NaCa2TiO4 (C2/c)
functional: DFT (r2SCAN)
V/N: 12.3 Å³/atom

NaNiS2 (R3m)
functional: DFT (r2SCAN)
V/N: 16.9 Å³/atom

half-Heusler yttrium palladium bismuthide
functional: DFT (PBE)
V/N: 25.4 Å³/atom

HfZrNi (P42/mcm)
functional: DFT (PBE)
V/N: 18.2 Å³/atom

ditantalum hydride (P42/mmc)
functional: DFT (r2SCAN)
V/N: 13.1 Å³/atom

iron oxychloride (Pca21)
functional: r2SCAN+U
V/N: 21.4 Å³/atom
measured: FeOCl (Pmmn): volume 16.47 Å³/atom (diffraction)

LiAuB2S5 (C2221)
functional: DFT (r2SCAN)
V/N: 21.6 Å³/atom

Li4NiFe3O8 (C2/m)
functional: r2SCAN+U
V/N: 8.9 Å³/atom

KLaTi2O6 (P4/mmm)
functional: DFT (PBE)
V/N: 12.2 Å³/atom

LiLa2CoO6 (R-3)
functional: r2SCAN+U
V/N: 11.2 Å³/atom

Cs3ScCl6 (Fm-3m)
functional: r2SCAN+rVV10
V/N: 36.3 Å³/atom
measured: volume 34.44 Å³/atom (293 K, diffraction)

LiMn4O8 (Cm)
functional: r2SCAN+U
V/N: 10.5 Å³/atom
measured: LiMn4O8 (P213): volume 10.42 Å³/atom (293 K, diffraction)

iron(II) oxide (I-4m2)
functional: r2SCAN+U
V/N: 12.3 Å³/atom
measured: FeO (R-3m): volume 10.04 Å³/atom (12 K, diffraction)

HfTi2N3Cl3 (Pmmn)
functional: DFT (r2SCAN)
V/N: 18.4 Å³/atom

calcium fluorochloride (Pnma)
functional: DFT (PBE)
V/N: 21.2 Å³/atom
measured: CaClF (P4/nmm): volume 17.23 Å³/atom (diffraction)

Sr3Ca2PtCd2 (Fmmm)
functional: DFT (r2SCAN)
V/N: 33.7 Å³/atom